DFT results

- YFe2O4 in C2/m, point defect V_O× (next to 1 Fe), 28-atom host supercell: DFT (r2SCAN) (remark: doubtful: a label or description may not fit the structure that was computed) total magnetization of the cell 0.069 μ_B, maximum site-projected spin moment 3.718 μ_B
- Cu3Au-type VIr3 (311), 4.6 Å thick: DFT-PBEsol (remark: doubtful: this method may have relaxed the cell to another structure than the given one) electronic DOS in a window of about ±0.2 eV centered on the Fermi energy 1.022 states/eV per atom
- orthorhombic YVO3: DFT (r2SCAN) volume per atom 11.2 Å3/atom [experiment: volume 11.14 Å³/atom (diffraction)]
- LiScTi2O6 in Pmc2_1, point defect Zn_Li, 1 out of 4: hybrid DFT (HSE06) calculated maximum bandgap in the neighbourhood of the Fermi energy 4.268 eV, calculated gap between the highest occupied and lowest unoccupied levels 0.000 eV, total magnetization of the cell 1 μ_B, maximum site-projected spin moment 0.177 μ_B
- Au9Sn (010) in C2/m, 4.2 Å thick: DFT-PBEsol surface formation energy 1.06 J/m^2
- pyrite-type GeN2 (110) in Pa-3, 5.0 Å thick: hybrid DFT (HSE06) calculated electronic band gap 0.00 eV
- Cd3Zn2S2Te3 in R3m, (11-20) surface, 8.5 Å film: HSE12s valence band maximum below the vacuum level 6.00 eV
- TiAuZn2 in F-43m: hybrid DFT (HSE06) calculated electronic band gap 0.00 eV
- orthorhombic perovskite NaFeF3 (100), 5.7 Å thick: HISS (remark: doubtful: the result may have an error that comes from the set-up or the analysis) maximum site-projected spin moment 3.505 μ_B
- K6CuSi2O8 in P-1, point defect P_O (site 4 of 4), 1 out of 16: DFT-PBEsol (remark: doubtful: two programs disagree under PBEsol) total magnetization of the cell 1 μ_B
- ZrTi3Zn8 in P3m1, neutral Ti vacancy (next to 3 Ti, 12 Zn and 1 Zr), 36-atom cell: PBEsol+DMFT largest persistent d-electron local moment in the paramagnet 0.931 μ_B, largest instantaneous d-electron local moment 1.903 μ_B
- V4Pd in Fmmm, (100) surface, 6.1 Å film: WC E_vac − EF 3.55 eV
- MoNi2Si2 in P4/mbm, (100) surface, 16.8 Å film: DFT-PBEsol electronic DOS in a window of about ±0.2 eV centered on the Fermi energy 0.423 states/eV per atom
- BaRh2In in P6_3/mmc: DFT-PBEsol elastic constant C33 89.08 GPa, elastic constant C44 10.58 GPa, Voigt-Reuss-Hill Poisson ratio ν_VRH 0.327, polycrystalline longitudinal elastic wave velocity vl 3.699 km s⁻¹, vt (polycrystal) 1.876 km s⁻¹, Debye characteristic temperature from elastic data 213.7 K
- YScGa2O6 in P-3: hybrid DFT (HSE06) volume per atom 11.6 Å3/atom
- MgZn4 in C2/m, Al substituting for Zn (site 1 of 2), 1 in 24: DFT (LDA) (remark: doubtful: it includes the strain energy of another functional's geometry) substitution energy E_sub 0.00 eV